formula, symmetry, system, method, result, lab value
Bi8Te9, #166, -, r²SCAN+rVV10, atomic volume 35.0 A^3/atom, volume 34.02 Å³/atom (diffraction)
orthorhombic LaScO3, Pnma, interstitial O, r²SCAN with HSE06 band edges, donor level (+1/0) above E_v 0.79 eV; donor ionization energy (+1/0) 5.06 eV; transition level (0/−2) above E_v 2.44 eV; transition level (0/−2) below E_c 3.41 eV, -